{"formula": "γ-magnesium hydride", "case": "+1.6% uniaxial strain along [010], other dimensions held", "xc": "DFT (r2SCAN)", "electron effective mass m* [m_e]": 0.53}
{"formula": "Ba2WInO6", "sg": "No. 225", "xc": "DFT (PBEsol)", "volume [Å3/atom]": 14.0}
{"formula": "NaAc2RuSe6", "sg": "No. 225", "xc": "DFT-LDA", "remark": "not the ground state", "magnetic moment [μB/atom]": 0.14}
{"formula": "TlSb2", "sg": "No. 191", "xc": "MACE-MPA-0 (machine-learned potential)", "ΔHf [eV/atom]": 0.06}
{"formula": "FeV2TeS5", "sg": "No. 8", "case": "on the lattice of FeNb2TeS5", "xc": "DFT (r2SCAN)", "remark": "doubtful", "magnetic moment [μB/atom]": 0.20}
{"formula": "In2Al5GaTe4S4", "sg": "No. 8", "case": "+1.2% biaxial strain in the (100) plane", "xc": "B3LYP", "computed energy band gap [eV]": 1.18}
{"formula": "ZrMnRhGe", "sg": "No. 216", "case": "on the lattice of TiMnRhGe", "xc": "DFT (r2SCAN)", "largest single-site spin moment (m_max) [μ_B]": 0.000, "νH": 0.320, "longitudinal sound velocity vl (polycrystalline) [km/s]": 6.920, "polycrystalline shear wave velocity [km/s]": 3.560, "Debye temperature ΘD from the average sound velocity [K]": 503.3}
{"formula": "InGa5B2Sb8", "sg": "No. 160", "xc": "DFT (PBEsol)", "volume [Å3/atom]": 26.5}
{"formula": "full-Heusler Co2FeAl", "case": "+2.4% biaxial strain in the (110) plane, other dimensions held", "xc": "hybrid DFT (HSE06)", "computed energy band gap [eV]": 0.00}
{"formula": "NiTl2F6", "sg": "No. 164", "xc": "DFT (r2SCAN)", "B0 [GPa]": 33}
{"formula": "ZrAuGa", "sg": "P63/mmc", "xc": "OFR2", "computed energy band gap [eV]": 0.00}
{"formula": "Cu3AsS4", "sg": "I-42m", "xc": "PET-OMAD-S (machine-learned potential)", "volume [Å3/atom]": 17.8, "measured": "Cu3AsS4 (Pmn21): volume 18.27 Å³/atom (diffraction)"}